DFT results

cubic GeTe (Fm-3m) by PET-MAD-S 1.6 (machine-learned potential) -> atomic volume 26.6 Å³ per atom [lab value: volume = 27.27 Å³/atom (diffraction)]
PtSTe (#8) by GGA-PBEsol -> atomic volume 21.3 Å³ per atom
PbSi5C5Sn (#143) by GGA-PBE -> atomic volume 13.6 Å³ per atom
V2SSe3 (#156), +1% (0001) biaxial strain by PBE+D3(BJ) -> atomic volume 18.8 Å³ per atom
Ta2NS (#38), uniaxial strain ε = -2.4% along [010] by GGA-PBEsol -> atomic volume 13.6 Å³ per atom
CsCl-type lithium chloride by GGA-PBE -> atomic volume 17.5 Å³ per atom [lab value: LiCl (Fm-3m): volume = 17.00 Å³/atom (diffraction)]
Ag5AuIn2 (#21), uniaxial strain ε = +1.6% along [010] by GGA-PBEsol -> atomic volume 17.8 Å³ per atom
InGa3P3Sb (#25), uniaxial strain ε = +2.4% along [100] by PET-OMat-S (machine-learned potential) -> atomic volume 24.4 Å³ per atom
SiCO4 (#4) by GGA-PBE -> atomic volume 11.0 Å³ per atom
Fe2Pt3Ni3 (#115), -1% (001) biaxial strain by EAM (force field) -> atomic volume 12.1 Å³ per atom
CsCu2Cl3 (#63), +1.6% (001) biaxial strain by r2SCAN meta-GGA -> atomic volume 26.8 Å³ per atom [lab value: unstrained CsCu2Cl3 (Cmcm): volume = 26.32 Å³/atom (diffraction)]
Ge (P43212) by GFN1-xTB (tight binding) -> atomic volume 22.4 Å³ per atom [lab value: volume = 20.45 Å³/atom (diffraction)]
Zn8S7Se (#156) by Stillinger-Weber (force field) -> atomic volume 20.2 Å³ per atom
nevskite (bismuth monoselenide) by SevenNet-l3i5+D3(BJ) (machine-learned potential) -> atomic volume 29.2 Å³ per atom [lab value: BiSe (Fm-3m): volume = 26.87 Å³/atom (diffraction)]
CsCl-type PdIn by GGA-PBEsol -> atomic volume 17.1 Å³ per atom
RbC8 (rubidium graphite) (#191), uniaxial strain ε = -2% along [0001] by DFT-LDA -> atomic volume 12.7 Å³ per atom
InAlO3 (R3c), +1% biaxial strain in the (10-10) plane by GGA-PBE -> atomic volume 10.7 Å³ per atom
CoFe (Pm-3m) by WC -> atomic volume 11.1 Å³ per atom [lab value: volume = 11.66 Å³/atom (diffraction)]
GeSiO4 (#5) by PBE+D3 -> atomic volume 15.1 Å³ per atom
W2MoO9 (Cmmm), -2% uniaxial strain along [100] by PET-OMat-S (machine-learned potential) -> atomic volume 15.3 Å³ per atom
Mg2CdZnO4 (C2/m), +1% biaxial strain in the (100) plane by r2SCAN meta-GGA -> atomic volume 10.6 Å³ per atom
Ga4Al2P5As (#8), -2% (001) biaxial strain by GFN1-xTB (tight binding) -> atomic volume 21.7 Å³ per atom
K2MgPtF6 (#139), at 5 GPa by GGA-PBE -> atomic volume 14.8 Å³ per atom
Ca2Zn3O5 (#71), at 16 GPa by GGA-PBE -> atomic volume 11.0 Å³ per atom